Calculated properties

crystal & space group & system & functional & remark & result & experiment \\
\hline
cubic Ge2HfO6Ti & Fm-3m & - & TPSS & doubtful & hole effective mass (harmonic mean over directions) 1.546 m_0 & - \\
wurtzite indium(III) arsenide & P63mc & - & HSE06 hybrid DFT & - & calculated electronic band gap 0.54 eV & InAs (wurtzite, P63mc): band gap 0.48 eV (nanostructure, 10 K, polarized photocurrent spectroscopy) \\
SnSi7 & P-43m & +0.5% uniaxial strain along [110] & GLLB-SC & - & calculated electronic band gap 0.45 eV & - \\
trigonal CoMnNi & P3m1 & - & DFT-LDA & doubtful & DOS within ~0.2 eV of EF 1.679 states/eV per atom; Fermi-surface average of vF 2.529 10⁵ m/s & - \\
rhombohedral GaMgO4Sc & R3m & +4.5% axial strain along [0001] at fixed cross-section & PET-OMat-S (machine-learned potential) & - & ΔE vs. the undeformed cell 15.36 meV per atom; applied uniaxial stress (σ > 0 for tension) 9.033 GPa & - \\
tetragonal disodium disilicate (Na2Si2O5) & P4/mmm & -1% equibiaxial strain in (100) & DFT (PBEsol) & - & calculated minimum vertical band gap 2.600 eV & - \\
B2 AlIr & Pm-3m & - & DFT (PBE) & doubtful & DOS within ~0.2 eV of EF 0.252 states/eV per atom & - \\
trigonal La3Mn4Si6 & P-3m1 & - & DFT (PBE) & - & maximum local spin moment 2.390 Bohr magnetons & - \\
hexagonal In2Mg2O5 & P63/mmc & -1% equibiaxial strain in (11-20) & DFT (PBE) & - & ΔE vs. the undeformed cell 1.476 meV per atom; mean in-plane normal stress in the tension-positive convention -1.613 GPa & - \\
tetragonal ordered Si0.75Ge0.25 & P-4m2 & - & DFT (PBE) & - & volume per atom 21.1 Å3/atom & - \\
FeI2O2Sr2 & - & freestanding sheet & RPBE+U & - & vacuum work function 3.84 eV & - \\
tetragonal ordered Hf0.5Zr0.5N & P4/mmm & - & PET-OMAD-S (machine-learned potential) & without LO-TO splitting & maximum zone-center phonon frequency (no LO-TO splitting) 524 1/cm & - \\
tetragonal Co2Na6O5 & P42/mnm & - & PBE+U & - & lattice parameter a 6.037 angstrom; c 10.85 angstrom & - \\
ZrPtSi2 & Pmn21 & +2.4% biaxial strain in the (001) plane & r2SCAN meta-GGA & - & DOS within ~0.2 eV of EF 0.276 states/eV per atom & - \\
Pb3CGe2 & P3m1 & - & PET-OMat-S (machine-learned potential) & - & ΔEf 0.77 eV/atom & - \\
orthorhombic lead monoxide (PbO) & Cmce & using the SnO cell parameters & r2SCAN+rVV10 & - & mean NN distance 2.253 angstrom; average distance from the Pb site to its 4 nearest neighbors 2.335 angstrom & - \\
orthorhombic Cr2N4TiZr & Pmm2 & uniaxial strain ∥ [010]: +1% & DFT (PBEsol) & - & DOS within ~0.2 eV of EF 0.269 states/eV per atom; spin polarization P close to the Fermi level -49.57 %; maximum local spin moment 2.269 Bohr magnetons; ΔE vs. the undeformed cell 1.430 meV per atom; applied uniaxial stress (σ > 0 for tension) 4.920 GPa & - \\
rhombohedral Al3LuO6 & R3 & uniaxial strain ∥ [1-100]: -0.8% & AM05 & - & calculated minimum vertical band gap 4.949 eV & - \\
STeTi & - & freestanding sheet, +1.5% in-plane uniaxial strain perpendicular to the shortest lattice vector & DFT (PBE) & - & calculated electronic band gap 0.00 eV & - \\
monoclinic Na2O3Zn2 & P21/c & (100) biaxial strain, ε∥ = -3.6%, ε⊥ = 0 & HSE06@PBE & - & calculated minimum vertical band gap 2.995 eV & - \\
cubic AlCo2Ru & Fm-3m & - & DFT (PBE) & - & volume per atom 12.6 Å3/atom & - \\
orthorhombic ordered CoGe0.25Si0.75 & Pmc21 & - & DFT (PBEsol) & - & density ρ 7.009 g cm⁻³; mean NN distance 2.271 angstrom; lattice parameter a 2.927 angstrom; b-axis length 11.98 angstrom; c 5.305 angstrom; average distance from the Co site to its 10 nearest neighbors 2.496 angstrom & - \\
hexagonal ordered W0.5Mo0.5C & P63/mmc & - & r2SCAN meta-GGA & - & DOS within ~0.2 eV of EF 0.267 states/eV per atom & - \\
CuAu-I-type GaAs0.5Sb0.5 & - & (001) biaxial strain, ε∥ = +3%, ε⊥ = 0 & PET-OMat-S (machine-learned potential) & - & ΔE vs. the undeformed cell 16.18 meV per atom; mean in-plane normal stress in the tension-positive convention 2.988 GPa & - \\
hexagonal I2PPbY & P-6m2 & - & optB88-vdW & - & me* 1.07 m_0 & - \\
cubic FHfN & F-43m & uniaxial strain ∥ [111]: -2.4% & DFT (PBEsol) & - & ΔE vs. the undeformed cell 2.933 meV per atom; applied uniaxial stress (σ > 0 for tension) -3.562 GPa & - \\
orthorhombic AsClV & Amm2 & - & PBE+D3(BJ) & - & distance from chlorine to the furthest atom in its first coordination sphere 2.387 angstrom & - \\
rock-salt hafnium mononitride & - & - & DFT-LDA & - & DOS within ~0.2 eV of EF 0.301 states/eV per atom; Fermi-surface average of vF 11.00 10⁵ m/s & - \\
Hf2Zr2C3N & R-3m & -3.6% biaxial strain in the (0001) plane & DFT (PBE) & - & volume per atom 12.0 Å3/atom & - \\
tetragonal sodium lanthanum titanate (NaLaTi2O6) & P4/mmm & - & DFT (PBE) & - & lattice parameter a 3.892 angstrom; c 7.871 angstrom; density ρ 4.925 g cm⁻³; mean NN distance 2.098 angstrom; shortest Ti–X distance (X in the first shell) 1.894 angstrom; distance from titanium to the furthest atom in its first coordination sphere 2.042 angstrom & - \\
monoclinic Au3Cu5O4 & C2 & - & SevenNet-l3i5 (machine-learned potential) & - & bulk modulus K 89 GPa & - \\
hexagonal indium(III) nitride & - & -3% equibiaxial strain in (10-10) & DFT (PBE) & - & wavenumber of the lowest-lying optical phonon at the Brillouin zone centre (negative if imaginary) 80.28 1/cm & - \\